Within PBEsol, CsSbBr6 (space group R-3) is found to have a cell volume per atom of 34.3 Å^3/atom.
4H-silver (biaxial ε∥ = +1%, (0001) plane) was studied in LDA, where its cell volume per atom equals 16.2 Å^3/atom. In experiments on unstrained Ag (P63/mmc), the volume is 18.04 Å³/atom (diffraction).
Ti3SSe5 (space group P3m1) was studied in GFN1-xTB (tight binding) (remark: doubtful: it relaxed to a cell whose proportions differ from the given one's by over 8%), where its cell volume per atom equals 19.2 Å^3/atom.
AuRhTa₂ (space group P4/mmm) was studied in PBEsol, where its cell volume per atom equals 16.0 Å^3/atom.
Pb2CoZnO2Se2 (space group P3m1) was studied in HISS (remark: not the ground state), where its cell volume per atom equals 20.7 Å^3/atom.
Within MACE-MPA-0 (machine-learned potential), Ca2LaTaO6 (space group R-3) (at 20 GPa) is found to have a cell volume per atom of 13.0 Å^3/atom.
Within PBEsol0, AsO₄Sb (space group I4₁/a) is found to have a cell volume per atom of 11.8 Å^3/atom. In the lab, AsO4Sb (P21/m) shows a volume of 14.65 Å³/atom (diffraction).
beryllium telluride (space group F4̄3m) was studied in PBEsol, where its cell volume per atom equals 22.0 Å^3/atom.
Within TM, PdPtS₂ (space group I4₁22) is found to have a cell volume per atom of 18.5 Å^3/atom.
Ga₅InP₃Sb₃ (space group P3m1) was studied in PBEsol, where its cell volume per atom equals 25.1 Å^3/atom.
GeSi₃TaW (space group P4mm) (biaxial ε∥ = -0.8%, (100) plane) was studied in r2SCAN, where its cell volume per atom equals 14.2 Å^3/atom.
Within r2SCAN, BrH₄ILiNaO₂ (space group Pm) (pressurized to 8 GPa) is found to have a cell volume per atom of 12.5 Å^3/atom.
Sc4TiO8 (space group C2/m) (+0.75% biaxial strain in the (010) plane) was studied in MACE-MPA-0 (machine-learned potential), where its cell volume per atom equals 12.8 Å^3/atom.
Se₂Te (space group C2) (-3% axial strain in the [010] direction) was studied in PET-OMat-S+D3(BJ) (machine-learned potential) (remark: doubtful: it relaxed to a cell whose proportions differ from the given one's by over 8%), where its cell volume per atom equals 26.6 Å^3/atom.
Within LDA, 3R-WS2 (space group R3m) (at 6 GPa) is found to have a cell volume per atom of 15.7 Å^3/atom. Measurements on WS2 (R3m) at ambient pressure find a volume of 17.74 Å³/atom (diffraction).
Within PBEsol, Li2BaP2 (space group I4/mmm) is found to have a cell volume per atom of 19.3 Å^3/atom.
DyMn₂O₆ (space group P3̄1m) was studied in PBEsol (remark: not the ground state), where its cell volume per atom equals 10.9 Å^3/atom.
Within HSE06, CdCu₄Sc (space group F4̄3m) (biaxial ε∥ = -2.4%, (110) plane) is found to have a cell volume per atom of 14.3 Å^3/atom.
Within PET-OMat-S (machine-learned potential), HfO₈SrV₂ (space group C2/m) (+1.5% axial strain in the [001] direction) is found to have a cell volume per atom of 16.2 Å^3/atom.
Within PET-OMAD-S (machine-learned potential), K₃P₂SbSr₃ (space group P6̄2m) is found to have a cell volume per atom of 31.8 Å^3/atom.
Within LDA, MgLaPdSi2 (space group I-4m2) is found to have a cell volume per atom of 18.4 Å^3/atom.
FrInSe₂ (space group R3̄m) was studied in r2SCAN+D3(BJ)-ATM, where its cell volume per atom equals 31.0 Å^3/atom.
Within PBEsol, magnesium boron nitride (space group P6₃/m) is found to have a cell volume per atom of 10.1 Å^3/atom. Experimentally, Mg3BN3 (P63/mmc) has a volume of 12.46 Å³/atom (diffraction).
Within PBEsol, AlAsIn₃P₃ (space group Cm) is found to have a cell volume per atom of 24.7 Å^3/atom.
C₃HfTi₂ (space group P3m1) was studied in HSE06, where its cell volume per atom equals 12.9 Å^3/atom.
Mg₅Zn (space group R32) was studied in LAK, where its cell volume per atom equals 20.8 Å^3/atom.
Within HSE12s, Cu₃Mn (space group R3̄m) (remark: not the ground state) is found to have a cell volume per atom of 13.7 Å^3/atom.
Ga₂Ni₂Sn (space group P3̄m1) was studied in r2SCAN+rVV10, where its cell volume per atom equals 15.0 Å^3/atom.
Within LDA, Ag₂Ca₃Pd (space group P4/mmm) is found to have a cell volume per atom of 21.9 Å^3/atom.
Within r2SCAN, Al₇AsInN₅P₂ (space group Pm) (+2% axial strain in the [010] direction) is found to have a cell volume per atom of 14.6 Å^3/atom.
Within r2SCAN, Pb₃Si₂Sn₃ (space group P3m1) is found to have a cell volume per atom of 33.3 Å^3/atom.
Within PBEsol, GeO₈Sn₃ (space group P4̄m2) (biaxial ε∥ = -1%, (110) plane) is found to have a cell volume per atom of 12.9 Å^3/atom.